First-principles data

Within DFT-PBEsol, Hf3AlC [Cmcm, No. 63] is found to have an E_form of -0.63 eV per atom.
When SnO (P4/nmm) is measured, the formation enthalpy is -280.7 kJ/mol (298 K). Within PBE+D3(BJ), alpha-SnO [P4/nmm] is found to have an E_form of -1.37 eV per atom.
ScGaAl2N4 [Pm] was studied in r2SCAN+D3(BJ) (remark: doubtful: it includes the strain energy of another functional's geometry), where its E_form equals -1.43 eV per atom.
Ag12Sn3Sb [Pmm2] was studied in DFT-PBEsol, where its E_form equals -0.04 eV per atom.
Within BLYP, Cu2ZnSnSe2S2 [P1, No. 1] (remark: doubtful: it includes the strain energy of another functional's geometry) is found to have an E_form of -0.40 eV per atom.
Within MACE-MPA-0 (machine-learned potential), GaAl2AsSb2 [Imm2, No. 44] is found to have an E_form of -0.23 eV per atom.
Experimentally, TiO2 (phase not stated) has a formation enthalpy of -944 kJ/mol (298 K). TiO2 [P6222] was studied in DFT (r2SCAN) (remark: doubtful: it includes the strain energy of another functional's geometry), where its E_form equals -3.22 eV per atom.
AlNbAs2Br2 [Pm, No. 6] was studied in MS2 (remark: doubtful: it includes the strain energy of another functional's geometry), where its E_form equals -0.42 eV per atom.
SrCaCu3O5 [Imm2, No. 44] was studied in WC (remark: doubtful: it includes the strain energy of another functional's geometry), where its E_form equals -1.52 eV per atom.
Within MACE-MPA-0 (machine-learned potential), a freestanding sheet of ordered Zn0.5Hg0.5TiO2Cl2 is found to have an E_form of -1.89 eV per atom.
BaSrTi2O6 [Amm2] was studied in DFT-PBE, where its E_form equals -3.09 eV per atom.
Within DFT-PBE, Y2Sc2In3N7 [Imm2, No. 44] (remark: doubtful: it includes the strain energy of another functional's geometry) is found to have an E_form of -0.86 eV per atom.
ordered Al0.75In0.25P0.25As0.5Sb0.25 [Pmm2, No. 25] was studied in DFT-PBE, where its E_form equals -0.35 eV per atom.
As measured, Ge3N4 (phase not stated) has a formation enthalpy of -65.3 kJ/mol (298 K). Within DFT (r2SCAN), β-Ge3N4 is found to have an E_form of -0.16 eV per atom.
Within rev-vdW-DF2, SnZnSe2 [R3m, No. 160] (remark: doubtful: it includes the strain energy of another functional's geometry) is found to have an E_form of -0.41 eV per atom.
Within DFT-PBE, Ge2STe [Cm] is found to have an E_form of -0.15 eV per atom.
HgZn2S2Se [Imm2, No. 44] was studied in PET-OMAD-S (machine-learned potential), where its E_form equals -0.57 eV per atom.
Within DFT (r2SCAN), Ti2PtNiSi2 [Pmn21] is found to have an E_form of -0.97 eV per atom.
GaLuO3 [R3c, No. 161] was studied in MACE-MPA-0 (machine-learned potential), where its E_form equals -2.87 eV per atom.
BaNi2As2 [C2/m, No. 12] was studied in SevenNet-l3i5 (machine-learned potential), where its E_form equals -0.70 eV per atom.
Within PW91, ordered Cd0.8Hg0.2Te [R3m, No. 160] (remark: doubtful: it includes the strain energy of another functional's geometry) is found to have an E_form of -0.36 eV per atom.
ordered Ta0.5Nb0.5N [P-3m1, No. 164] was studied in MACE-MPA-0 (machine-learned potential), where its E_form equals -1.02 eV per atom.
Experimentally, HfTiO4 (orthorhombic alpha-PbO2 type, disordered, Pbcn) has a formation enthalpy of -2034 kJ/mol (powder, 298 K, oxide-melt solution calorimetry with tabulated oxide enthalpies). HfTiO4 [Pmc21] was studied in SevenNet-0 (machine-learned potential) (remark: doubtful), where its E_form equals -3.25 eV per atom.
BeNi3Al2 [Cmmm, No. 65] was studied in DFT-PBE, where its E_form equals -0.55 eV per atom.